Formula, Symmetry, Functional, Remark, Volume [Å^3/atom], experiment
La3Ni, Pnma, "PET-OMATPES (a learned potential that was trained on r2SCAN), at its own relaxed structure and not DFT's", -, 30, -
FeLiPO4, #62, vdW-DF3-opt2, -, 10, "volume = 10.41 Å³/atom (293 K, diffraction)"
hexagonal Mn5Si3, #193, SCAN, -, 12, volume = 12.44 Å³/atom (diffraction)
MoCeO4Cl, #7, HSE06+D3, D3 may have made this false, 15, "volume = 15.71 Å³/atom (297 K, diffraction)"
Eu2O6S, #15, r2SCAN+D4, -, 12, volume = 12.36 Å³/atom (diffraction)
Ag2KSbS4, #121, GGA-PBE, -, 27, volume = 25.01 Å³/atom (diffraction)
FePS3, #12, BEEF-vdW, -, 21, volume = 19.57 Å³/atom (diffraction)
Pt, -, AM05, -, 15, volume = 15.08 Å³/atom (diffraction)
MnPb2O4, #114, HSEsol, -, 15, volume = 14.98 Å³/atom (diffraction)
sinoite (Si2ON2), -, HSE, -, 12, volume = 11.81 Å³/atom (diffraction)
PbLi2GeS4, #121, r2SCAN0, -, 21, -
spinel Cr2MnS4, #227, RPBE, -, 19, volume = 18.45 Å³/atom (diffraction)
ErAu2, I4/mmm, GGA-PBE, -, 21, volume = 19.94 Å³/atom (diffraction)
Heusler SnVFe2, -, revPBE, -, 14, volume = 13.23 Å³/atom (diffraction)
RbFeMo2O8, P-3m1, LAK, -, 17, -
AgTe, Pnma, RPBE, it relaxed far from the starting structure, 29, volume = 25.74 Å³/atom (diffraction)
rocksalt MnO, -, "PET-OMATPES (a learned potential that was trained on r2SCAN), at its own relaxed structure and not DFT's", -, 11, volume = 10.98 Å³/atom (diffraction)
alpha-Ti3SiC2, -, r2SCAN+rVV10, -, 12, volume = 11.89 Å³/atom (diffraction)
Fe14Y2B, #136, HSE, -, 14, volume = 13.54 Å³/atom (diffraction)
La3Si2, #127, MS2, -, 28, -
defect chalcopyrite Ga2HgSe4, -, r2SCAN0, -, 26, -
YMnO3, P63cm, revPBE+D3, -, 12, "volume = 12.41 Å³/atom (293 K, diffraction)"
uvarovite (Cr2Ca3Si3O12), -, r2SCAN+D4, -, 11, volume = 10.79 Å³/atom (diffraction)
rhombohedral Bi2Se3, #166, r²SCAN, -, 30, volume = 28.38 Å³/atom (diffraction)
zero-dimensional perovskite PbCs4Br6, -, HSE, -, 45, "volume = 42.74 Å³/atom (293 K, diffraction)"
tolbachite (CuCl2), -, vdW-DF-cx, -, 22, volume = 21.92 Å³/atom (diffraction)
UO2, Fm-3m, B3LYP, -, 14, volume = 13.63 Å³/atom (diffraction)
B2 RhAl, Pm-3m, vdW-DF-cx, -, 13, -
Ag2Sc, #139, optB86b-vdW, -, 18, -
anglesite (PbSO4), Pnma, r2SCAN+rVV10, -, 13, -
scheelite-type MoSrO4, -, MS2, -, 15, "volume = 14.64 Å³/atom (298 K, diffraction)"
rhodochrosite (MnCO3), R-3c, AM05, -, 10, "volume = 10.29 Å³/atom (295 K, diffraction)"